Crystal & Space group & System & Method & Remark & Result & expt. \\
\hline
Zr3SiO8 & I-42m & neutral Zr vacancy (4-fold site), 24-atom cell & M11 & doubtful & theoretical maximum gap around the Fermi energy 7.914 eV & - \\
ZrS$_{2}$Br$_{2}$ & - & substitutional Sb impurity at the S site (site 1 of 2) in a sheet, doped with 8.33% antimony & HISS & - & theoretical maximum gap around the Fermi energy 1.472 eV; theoretical highest occupied to lowest unoccupied eigenvalue gap 1.472 eV; cell spin magnetic moment 1 μB; largest atomic spin magnetic moment 0.179 μB & - \\
InGa$_{2}$Al$_{5}$P$_{8}$ & Pm & neutral Al on the Ga site (site 1 of 2), 32-atom host supercell & GW (G0W0@PBE) & - & theoretical maximum gap around the Fermi energy 2.242 eV; theoretical highest occupied to lowest unoccupied eigenvalue gap 2.242 eV & - \\
MgZn$_{2}$O$_{3}$ & Amm2 & substitutional Sn impurity at the Zn site (site 3 of 4), 1/8 substitution & SOGGA11-X & - & theoretical maximum gap around the Fermi energy 3.230 eV; theoretical highest occupied to lowest unoccupied eigenvalue gap 3.230 eV & MgZn2O3 (alloy, P63mc): band gap = 3.99 eV (film, optical transmission) \\
LaSb$_{5}$O$_{12}$ & R$\bar{3}$m & substitutional Sm impurity at the La site, 1/4 substitution & DD-RSH-CAM & doubtful & theoretical maximum gap around the Fermi energy 5.920 eV & - \\
Cs2CaMnF6 & Fm-3m & - & HSE & - & theoretical maximum gap around the Fermi energy 5.950 eV; theoretical highest occupied to lowest unoccupied eigenvalue gap 5.950 eV; largest atomic spin magnetic moment 4.502 μB & - \\
Hf$_{3}$Sn$_{2}$S$_{7}$Se$_{3}$ & P3m1 & substitutional Bi impurity at the Se site (site 1 of 3), 1/9 substitution & HSE06+D3(BJ) & doubtful: the cell isn't fully relaxed & theoretical maximum gap around the Fermi energy 0.345 eV; theoretical highest occupied to lowest unoccupied eigenvalue gap 0.000 eV & - \\
In3AlO6 & P-6m2 & N substituting for O (next to 4 In), 1 in 18 & CAM-B3LYP & - & theoretical maximum gap around the Fermi energy 4.627 eV; theoretical highest occupied to lowest unoccupied eigenvalue gap 4.627 eV; cell spin magnetic moment 1 μB; largest atomic spin magnetic moment 0.709 μB & - \\
Ga5Al2As7 & I-4m2 & - & LDA & - & theoretical maximum gap around the Fermi energy 0.666 eV; theoretical highest occupied to lowest unoccupied eigenvalue gap 0.666 eV & - \\
In$_{3}$GaAl$_{3}$P$_{7}$ & Imm2 & - & r2SCAN+D4 & - & theoretical maximum gap around the Fermi energy 1.627 eV; theoretical highest occupied to lowest unoccupied eigenvalue gap 1.627 eV & - \\
Cd5HgSe5Te & Cm & In substituting for Cd (site 5 of 5), 1 in 15 & HSE & - & theoretical maximum gap around the Fermi energy 0.714 eV; theoretical highest occupied to lowest unoccupied eigenvalue gap 0.000 eV & - \\
LiGaSi & F$\bar{4}$3m & - & revPBE0 & - & theoretical maximum gap around the Fermi energy 1.222 eV; theoretical highest occupied to lowest unoccupied eigenvalue gap 1.222 eV & - \\